{"compound": "Re3C", "space_group": "Cmcm", "method": "LDA (VWN)", "average DOS within approximately ±0.2 eV of the Fermi level [states/eV per atom]": 0.270}
{"compound": "CsCl-type LiAg", "space_group": "No. 221", "system": "+1% uniaxial strain along [110]", "method": "vdW-DF-C09", "cell volume per atom [A^3/atom]": 15.0, "observed": "unstrained LiAg (Pm-3m): volume = 15.90 Å³/atom (diffraction)"}
{"compound": "VHfS4", "space_group": "No. 10", "method": "PBE+D3(BJ)", "mass density [g cm⁻³]": 5.258, "mean nearest-neighbour distance [angstrom]": 2.412, "a [angstrom]": 5.589, "unit-cell parameter b [angstrom]": 3.410, "unit cell dimension c [angstrom]": 5.926, "conventional-cell β [°]": 90.13}
{"compound": "ordered Hg0.25Zn0.75Te", "space_group": "No. 156", "system": "+1.5% biaxial strain in the (11-20) plane", "method": "DFT (r2SCAN)", "strain energy [meV per atom]": 3.506, "direction-averaged in-plane stress σ_ip (positive for tension) [GPa]": 1.274}